GGA-PBE predicts that ordered Cd0.2Zn0.8Se (space group I-4m2) ((001) in-plane biaxial strain of -1.2%) has an a of 4.062 angstrom, a c of 29.70 angstrom, a calculated density of 5.210 g/cc, a mean nearest-neighbour (NN) spacing of 2.499 angstrom, a minimum first-shell coordination distance d_min of Cd of 2.655 angstrom and a d_max from Cd to its first coordination shell of 2.655 angstrom.

GGA-PBE predicts that ordered ZnSe0.5Te0.5 (space group Amm2) has a mean density of states in a window of roughly ±0.2 eV centred on EF of 0.251 states/eV per atom and an average band velocity magnitude at EF of 4.718 10⁵ m/s.

Experiment gives BaS (NaCl type, Fm-3m) a band gap of 3.81 eV (single crystal, 2 K, indirect, X conduction band to Γ valence band). RPBE gives BaS (space group P63/mmc) (atoms initially in the NiAs-type arrangement) a theoretical energy band gap of 2.52 eV.

GGA-PBE predicts that Ti3CrMo2N6 (space group P-6) has a mean density of states in a window of roughly ±0.4 eV centred on EF of 0.299 states/eV per atom, a spin polarization near the Fermi level of 22.59 % and a largest local spin magnetic moment μ_spin of 0.477 μ_B.

GGA-PBE predicts that Ga2AlPAs2 (space group P3m1) (uniaxially strained by +2.4% along [0001]) (remark: doubtful) has a mean high-frequency relative permittivity of 11.81.

When unstrained LaScO3 (Pnma) is measured, the band gap is 6.0 eV (onset of optical conductivity). HSE predicts that perovskite LaScO3 (uniaxially strained by +4.5% along [100]) has a theoretical energy band gap of 5.74 eV.

r²SCAN predicts that YSc4GaN6 (space group Cm) has a calculated density of 4.966 g/cc, a mean nearest-neighbour (NN) spacing of 2.188 angstrom, an a of 14.08 angstrom, a cell parameter along the b axis of 3.215 angstrom, a c of 6.402 angstrom and a conventional unit cell angle β of 102.8 deg.

In the lab, BN (F-43m) shows a static permittivity of 7.1 (300 K, infrared reflectivity). GGA-PBEsol predicts that c-BN has a static relative permittivity of 6.9.

GGA-PBEsol predicts that an atomically thin sheet of Sc2In2SeS3Te2 has an average in-plane Young's modulus Y2D of 81.17 N/m.

SevenNet-0 (machine-learned potential) gives CoIrPt2CuAl5 (space group Pm) a lowest optical phonon frequency at Γ (imaginary shown as negative) of 43.58 cm⁻¹.

SevenNet-l3i5 (machine-learned potential) gives Al3As2Sb (space group I-4m2) a G_Hill of 27.06 GPa, a Young's modulus (Voigt–Reuss–Hill average) of 70.60 GPa, an elastic constant C11 of 98.76 GPa, an elastic constant C12 of 34.41 GPa, an elastic constant C13 of 47.00 GPa and an elastic constant C33 of 86.87 GPa.

GGA-PBEsol gives an atomically thin sheet of ordered W0.5Mo0.5S2 an electron affinity (EA) of 4.00 eV.

rev-vdW-DF2 predicts that SnGeO4 (space group Cmmm) has a lowest optical phonon frequency at Γ (imaginary shown as negative) of 91.10 cm⁻¹.

LDA predicts that an atomically thin sheet of ordered W0.5Mo0.5Se2 (biaxial strain ε∥ = +3%) has a theoretical Eg (direct) of 1.328 eV.

r²SCAN gives Sn2PbSi (space group P-4m2) (using the Sn2GeSi cell parameters) a mean density of states in a window of roughly ±0.2 eV centred on EF of 0.051 states/eV per atom.

GGA-PBE gives Pb2ZrTiO6 (space group Pmm2) a mean atomic volume of 14.4 Å^3/atom.

GGA-PBEsol gives BaHfSb2 (space group I4/mmm) a formation energy per atom of -0.64 eV/atom.

rev-vdW-DF2 predicts that ScB2N3 (space group Amm2) has a calculated density of 3.196 g/cc, a mean nearest-neighbour (NN) spacing of 1.547 angstrom, an a of 5.307 angstrom, a cell parameter along the b axis of 2.696 angstrom, a c of 15.77 angstrom and an avg. NN distance at the Sc site (3 neighbors) of 2.026 angstrom.

rev-vdW-DF2 predicts that FeNbSe4 (space group P2/m) (pressurized to 3 GPa) has an a of 5.659 angstrom, a cell parameter along the b axis of 3.403 angstrom, a c of 5.931 angstrom, a calculated density of 6.756 g/cc and a mean nearest-neighbour (NN) spacing of 2.445 angstrom.

GGA-PBEsol gives Bi3AlO6 (space group R3) a calculated density of 8.905 g/cc, a mean nearest-neighbour (NN) spacing of 2.060 angstrom, an a of 5.778 angstrom, a c of 14.51 angstrom and an avg. NN distance at the Bi site (6 neighbors) of 2.388 angstrom.

PET-OMat-S (machine-learned potential) gives Sc2InAlN4 (space group R-3m) (remark: without LO-TO splitting) a highest-frequency Γ mode without LO–TO splitting of 651 cm⁻¹.

GGA-PBE predicts that Pb2SnNbO6 (space group P4/mmm) (pressurized to 15 GPa) has a mean density of states in a window of roughly ±0.2 eV centred on EF of 0.390 states/eV per atom.

TPSS gives Y2FeAlO6 (space group Fm-3m) (using the La2FeAlO6 cell parameters) a magnetic moment per atom of 0.50 μB per atom.

SCAN predicts that orthorhombic NiGe (space group Pnma) has a mean density of states in a window of roughly ±0.2 eV centred on EF of 0.304 states/eV per atom.